Fe₅Ir (Cmmm); MACE-MPA-0 (machine-learned potential); B0 192 GPa
RbK2Cu3As2 (R-3m); r²SCAN; B0 27 GPa
TaCoNi₂ (P4/mmm); GGA-PBEsol; B0 255 GPa
SrFe₂O₄ (Imma); GGA-PBEsol; B0 127 GPa
Rb3ClBr2 (P-3m1), on the lattice of Cs3ClBr2; HSE; B0 5 GPa
LuScS₂ (P-3m1); PET-OMat-S (machine-learned potential); B0 100 GPa
Sr2Ag2CoO2Se2 (I4/mmm); PET-OMat-S (machine-learned potential); B0 66 GPa
Fe₉Co₂Ni (P4/mmm); EAM (force field); B0 173 GPa
Al4Se3S2 (C2/m); PET-OMat-S (machine-learned potential); B0 55 GPa
Mg4TaAg5 (P4/mmm); PET-OMat-S (machine-learned potential); B0 75 GPa
La₃AsS₃ (P2₁/m); PET-MAD-S 1.6 (machine-learned potential); B0 59 GPa
TiGaH₆ (R-3m); HSE; B0 113 GPa
Ca₂MgAuN (P4/mmm); SOGGA; B0 67 GPa
BaSnO3 (R-3); rigid-ion Morse (force field); B0 100 GPa; vs expt.: BaSnO3 (cubic, Pm-3m): bulk modulus = 146 GPa (ceramic)
AsNO (Cc); MACE-MPA-0 (machine-learned potential); B0 26 GPa
PdS₂Br₆ (P-1), on the lattice of PdSe2Br6; SevenNet-0+D3(BJ) (machine-learned potential) (remark: doubtful: it relaxed to a cell whose proportions differ from the given one's by over 8%); B0 7 GPa
Pd₃Au₄ (Immm); MACE-MPA-0 (machine-learned potential); B0 142 GPa
NiAuAgSn₂ (P3m1); GGA-PBEsol; B0 104 GPa
Ta3Si5Ge (C2); GGA-PBEsol; B0 192 GPa
Pd (Fm-3m); PET-MAD-S 1.6 (machine-learned potential); B0 174 GPa; vs expt.: bulk modulus = 189 GPa (fcc)
ordered Sr₀.₅Ca₀.₅P₂ (C2); GGA-PBEsol; B0 50 GPa
chromium gallium carbide MAX phase; HSE; B0 227 GPa; vs expt.: bulk modulus = 188 GPa (powder, synchrotron XRD in a diamond anvil cell to 50 GPa)
Ag₂N₂C₂SO (Pm); SevenNet-l3i5+D3(BJ) (machine-learned potential); B0 16 GPa
Mg2SiTe4 (I-42m); HSE; B0 24 GPa